First-principles data

r²SCAN+rVV10 run on BaSiF6 in R-3 finished: ρ_calc = 4.59 g/cm^3, energy of cohesion = 5.44 eV per atom; vs lab value: BaSiF6 (R-3m): density 4.279 g/cm³ (288 K)
r2SCAN meta-GGA run on fluorite-type Cl2Sr in Fm-3m, cubic finished: mean atomic volume = 28 A^3/atom; vs lab value: volume 28.23 Å³/atom (diffraction)
HSE06 hybrid DFT run on hexagonal MoS4Se4W3 in P-6m2, hexagonal finished: computed VBM–CBM gap = 1.2 eV
HSE06 hybrid DFT run on rhombohedral B2Na2O6Ti in R-3, rhombohedral finished: computed direct band gap = 4.69 eV
r²SCAN+rVV10 run on tetragonal IRaTe in P4bm, tetragonal finished: ρ_calc = 6.35 g/cm^3, energy above the convex hull of competing phases = -3 meV atom⁻¹, energy of cohesion = 3.59 eV per atom
HSE06 hybrid DFT run on rhombohedral Bi2GaO6Sc in R3, rhombohedral finished: ε∞ = 5.01, lowest zone-center optical phonon frequency = 73 cm-1, maximum zone-center phonon frequency with LO-TO splitting = 697 cm-1
r2SCAN meta-GGA run on quaternary Heusler CoFeMnSi finished: magnetic moment = 1.0 μB per atom; vs lab value: saturation moment per atom 0.925 μB (quaternary Heusler, Y-type (LiMgPdSn))
HSE06 hybrid DFT run on triclinic NaI·2H2O in P-1, triclinic finished: computed direct band gap = 4.96 eV
r2SCAN meta-GGA run on tetragonal CSc2Si2Y2 in I4/mmm, tetragonal finished: ρ_calc = 3.88 g/cm^3, energy above the convex hull of competing phases = -92 meV atom⁻¹, energy of cohesion = 5.63 eV per atom, Fermi-level density of states = 0.06 per eV per atom
r2SCAN meta-GGA run on hexagonal CaNi3Zn2 in P6/mmm, hexagonal finished: ρ_calc = 6.57 g/cm^3, energy above the convex hull of competing phases = -13 meV atom⁻¹, energy of cohesion = 3.42 eV per atom, Fermi-level density of states = 0.59 per eV per atom
r²SCAN+D4, averaged at 300 K run on orthorhombic ClCu3I2 in Imm2, orthorhombic finished: mean hole effective mass mh* = 1.00 m_e
r2SCAN meta-GGA run on hexagonal LiN3 in P6/mmm, hexagonal finished: mean atomic volume = 14 A^3/atom
Boltzmann transport with scattering in proportion to the density of states (r²SCAN's bands fitted to HSE06's, with spin-orbit coupling) run on CuNbN2 in R-3m, temperature: 600, bands: hse06, doping: 21 finished: thermoelectric power for 10²¹ electrons/cm³ at 600 K assuming a relaxation time inversely proportional to the density of states = -37 uV/K, thermopower at 600 K for hole doping of 10²¹ cm⁻³ in the DOS scattering model = -40 uV/K
HSE06+D3 run on monoclinic Ag2CO3 finished: mean atomic volume = 12 A^3/atom; vs lab value: volume 12.57 Å³/atom (diffraction)
rev-vdW-DF2 run on TlAsS4 in Pnc2 finished: ΔEf = -0.1 eV per atom
GGA-PBEsol run on MgMo3N4 in R-3m finished: ρ(300 K) = 26 μΩ cm
r2SCAN meta-GGA run on Zr3Sb in I-4 finished: signed spin polarisation of the current (majority +, minority −) = 0.0 %, min. plasma freq. over all directions = 1.18 eV, largest principal plasma frequency = 1.47 eV, ρλ product = 50.2 10⁻¹⁶ Ω m², ρ0λ along the optimal transport axis = 40.7 10⁻¹⁶ Ω m², ρλ figure of merit along the least favorable axis = 56.8 10⁻¹⁶ Ω m²
GGA-PBEsol run on cubic Ge5Ni4Zn3 in P-43m, cubic finished: ρ_calc = 7.55 g/cm^3, Fermi-level density of states = 0.44 per eV per atom
r²SCAN+rVV10, for the best-conducting or the mean polarisation run on Zr2PbC in P63/mmc finished: lowest plasmon energy (best-conducting or mean polarization) = 15.84 eV
r²SCAN+rVV10 with independent particles and HSE06's gap, at long wavelengths run on SrAsBr in P21/m, gap: HSE06, wavelength: 589, thickness: 500 finished: long-wavelength refractive index (IPA) = 2.63, Δn(ω→0) in the IPA = 0.524
time-dependent LDA run on hexagonal Re3Tc in P63/mmc, hexagonal finished: main EELS peak energy (TDDFT) = 28.2 eV
r2SCAN meta-GGA run on monoclinic Ca4NaNb3S12 in P21/c, monoclinic finished: ΔEf = -1.6 eV per atom
r²SCAN+D4 run on triclinic Cl6HfTe4 in P-1, triclinic finished: mean atomic volume = 31 A^3/atom; vs lab value: volume 30.88 Å³/atom (diffraction)
r2SCAN meta-GGA run on trigonal H3La2Sb in P-3m1, trigonal finished: ΔEf = -0.9 eV per atom